Simulation summary

2H epsilon-GaSe, sheet, 1-layer slab
functional: HSE06@PBE
calculated electronic band gap: 2.83 eV
measured: GaSe (P-6m2): optical gap 2.4 eV (film, 2 layers, photoluminescence)

B2 MgLu [Pm-3m]
functional: DFT-r2SCAN
lattice constant a: 3.718 Å
measured: a = 3.727 Å (CsCl type, 298 K)

orthorhombic HfTiN [Cmmm, #65]
functional: r2SCAN+SOC
remark: doubtful: it includes the strain energy of another functional's geometry
ΔHf: -1.40 eV atom⁻¹

triclinic ordered ZnSi₀.₇₅Ge₀.₂₅N₂ [P1, #1]
functional: DFT (LDA)
electron effective mass m*: 0.32 m0

ZrV₂O₆H₂, sheet
functional: DFT-HSE06
VBM depth below vacuum: 8.79 eV

face-centered cubic Pd, Oᵢ⁰ defect, 27-atom cell, μi = μi(pure element)
functional: DFT-PBEsol
remark: doubtful
formation energy: 1.48 eV

orthorhombic ordered NiGe₀.₅Si₀.₅ [Pmm2, #25], (110)-oriented surface, d_slab = 4.6 Å
functional: DFT-PBE
density of states within about 0.2 eV of the Fermi energy: 0.405 states/eV per atom

Mn2B [I4/mcm], (101) surface, 8.0 Å film
functional: BLYP
remark: doubtful
work function: 3.93 eV

GaSc2N3 [P3m1]
functional: DFT-PBE
calculated widest band gap in the vicinity of the Fermi level: 2.004 eV
calculated occupied-unoccupied gap: 2.004 eV

trigonal ZrSiC₂ [P3m1, #156], (112̄0)-oriented surface, d_slab = 8.3 Å
functional: PET-OMAD-S (machine-learned potential)
surface energy: 1.17 J m⁻²

tetragonal ordered AlAs₀.₅P₀.₅ [P4/mmm, #123]
functional: rSCAN
remark: doubtful
density of states within about 0.4 eV of the Fermi energy: 0.305 states/eV per atom

ordered In₀.₅Ga₀.₅Se₀.₃₇₅S₀.₁₂₅Te₀.₅, sheet
functional: DFT-PBE
mean NN distance: 2.645 Å
thickness d from the bottommost to the topmost atom: 5.220 Å
lattice constant a: 8.164 Å
average bond length from Se to its 3 closest atoms: 2.681 Å
average bond length from S to its 3 closest atoms: 2.573 Å

trigonal InGa₄AlSb₆ [P3m1, #156], v_Sb⁰ defect (site 1 of 6), supercell of 36 atoms
functional: DFT-r2SCAN
mean radial displacement of the defect's first coordination shell (positive outward): -0.067 Å
largest displacement of a host atom: 0.833 Å

monoclinic HfSn₂S₄Se₂ [Cm, #8], sheet, 1-layer slab
functional: PBE+D3(BJ)
remark: doubtful
VBM depth below vacuum: 6.33 eV

trigonal ordered Cd₀.₅Hg₀.₅Se [P3m1, #156], (112̄0)-oriented surface, d_slab = 4.3 Å
functional: PW91
remark: doubtful: it includes the strain energy of another functional's geometry
surface energy: 0.23 J m⁻²

cubic BaF₂, (111)-oriented surface, d_slab = 7.2 Å
functional: DFT-PBE
conduction band minimum below the vacuum level: 1.21 eV

cubic MnPtAs [F4̄3m, #216], (110)-oriented surface, d_slab = 10.5 Å
functional: MACE-MPA-0 (machine-learned potential)
surface energy: 1.00 J m⁻²

Ba2ZrPbO6 [P4/mmm]
functional: DFT-HSE06
calculated electronic band gap: 1.22 eV

Bi2Sb6SeS5Te6 [Pm]
functional: r2SCAN+D4
remark: doubtful: it includes the strain energy of another functional's geometry
ΔHf: -0.24 eV atom⁻¹

trigonal Bi₂SbTe₃ [P3m1, #156], v_Sb⁰ defect (site 2 of 2), 36-atom cell, μi = μi(pure element)
functional: PBE+D3(BJ)
formation energy: 1.76 eV

HfO2 [P42/nmc], (100) surface, 7.1 Å film
functional: DFT-PBE
VBM depth below vacuum: 5.74 eV

CrFeCoZn [F-43m], (110) surface, 6.1 Å film
functional: DFT-PBEsol
spin polarization near the Fermi level: 5.22 %

TiSnS4 [C2/m]
functional: PBE+D3(BJ)
cell volume per atom: 20.4 A^3/atom

FePt2Ni [Pmmm], (110) surface, 6.5 Å film
functional: optB88-vdW
density of states within about 0.2 eV of the Fermi energy: 1.072 states/eV per atom
spin polarization near the Fermi level: -55.33 %
largest on-site spin moment: 3.166 Bohr magnetons

Bi2Te2Se [R-3m], sheet, 1 layer
functional: PBE0@PBE
conduction band minimum below the vacuum level: 4.05 eV

orthorhombic Ti₂SnO₆ [C222, #21]
functional: DFT-PBE
remark: doubtful: the cell and its end members may not have kept one structure
alloy formation enthalpy from the P6222 parent compounds TiO₂ and SnO₂: -13.23 meV/atom

PtPdSi [I-4m2], (100) surface, 10.2 Å film
functional: DFT-PBE
calculated electronic band gap: 0.00 eV

orthorhombic CdP₂, (010)-oriented surface, d_slab = 11.0 Å
functional: r2SCAN+D4
conduction band minimum below the vacuum level: 3.84 eV

monoclinic ordered CaHf₀.₇₅Zr₀.₂₅S₃ [Pm, #6], v_S⁰ defect (site 7 of 12), supercell of 40 atoms
functional: DFT-PBEsol
largest displacement of a host atom: 0.355 Å

orthorhombic Mg₂SiO₄ [Pbam, #55]
functional: DFT-PBEsol
calculated widest band gap in the vicinity of the Fermi level: 4.559 eV
calculated occupied-unoccupied gap: 4.559 eV
measured: Mg2SiO4 (forsterite, Pnma): band gap 8.7 eV (300 K, normal-incidence specular reflectance)

orthorhombic TiMo [Cmmm, #65], (100)-oriented surface, d_slab = 7.9 Å
functional: optB86b-vdW
remark: doubtful: it includes the strain energy of another functional's geometry
surface energy: 2.73 J m⁻²

tetragonal CoCu₂ [I4/mmm, #139]
functional: DFT-PBEsol
lattice constant a: 2.452 Å
cell length c: 11.00 Å
density ρ: 9.339 g/cm³
mean NN distance: 2.452 Å
minimum nearest-neighbour distance: 2.452 Å